{"compound": "InGaS3", "space_group": "R32", "method": "PET-MAD-S 1.6+D3(BJ) (machine-learned potential)", "ΔE_f [eV atom⁻¹]": -0.77}
{"compound": "β-Si₃N₄", "space_group": "P6₃/m, hexagonal", "method": "DFT (PBEsol)", "ΔE_f [eV atom⁻¹]": -1.35, "experimental value": "formation enthalpy -828 kJ/mol (powder, 298.15 K, fluorine combustion calorimetry)"}
{"compound": "MoWO₆", "space_group": "Amm2, orthorhombic", "method": "r2SCAN+rVV10", "remark": "doubtful: it includes the strain energy of another functional's geometry", "ΔE_f [eV atom⁻¹]": -2.16}
{"compound": "Sn₃SSe₅", "space_group": "Cm, monoclinic", "system": "2D sheet, 1 layer", "method": "MACE-MPA-0+D3(BJ) (machine-learned potential)", "ΔE_f [eV atom⁻¹]": -0.34}
{"compound": "Na₃LiSb₂Nb₂O₁₂", "space_group": "R3, rhombohedral", "method": "PBE+rVV10L", "remark": "doubtful: it includes the strain energy of another functional's geometry", "ΔE_f [eV atom⁻¹]": -2.12}
{"compound": "monoclinic InSe", "system": "2D sheet, 1 layer", "method": "PBE+D3(BJ)", "ΔE_f [eV atom⁻¹]": -0.32}
{"compound": "antifluorite K₂O", "space_group": "Fm3̄m, cubic", "method": "DFT (r2SCAN)", "ΔE_f [eV atom⁻¹]": -1.16, "experimental value": "formation enthalpy -363 kJ/mol (cubic)"}
{"compound": "Ge₄O₂SeTe", "space_group": "Pm, monoclinic", "method": "SevenNet-l3i5 (machine-learned potential)", "remark": "doubtful: it includes the strain energy of another functional's geometry", "ΔE_f [eV atom⁻¹]": -0.50}
{"compound": "CoNiCu2Al6", "space_group": "P3m1", "method": "PET-OMat-S (machine-learned potential)", "ΔE_f [eV atom⁻¹]": -0.42}
{"compound": "Ge₃Si", "space_group": "P3m1, trigonal", "method": "PET-MAD-S 1.6 (machine-learned potential)", "ΔE_f [eV atom⁻¹]": 0.02}
{"compound": "KCsBr₂", "space_group": "R3̄m, rhombohedral", "method": "PET-OMat-S (machine-learned potential)", "ΔE_f [eV atom⁻¹]": -1.88}
{"compound": "PtPdTe4", "space_group": "P21/c", "method": "DFT (PBEsol)", "ΔE_f [eV atom⁻¹]": -0.32}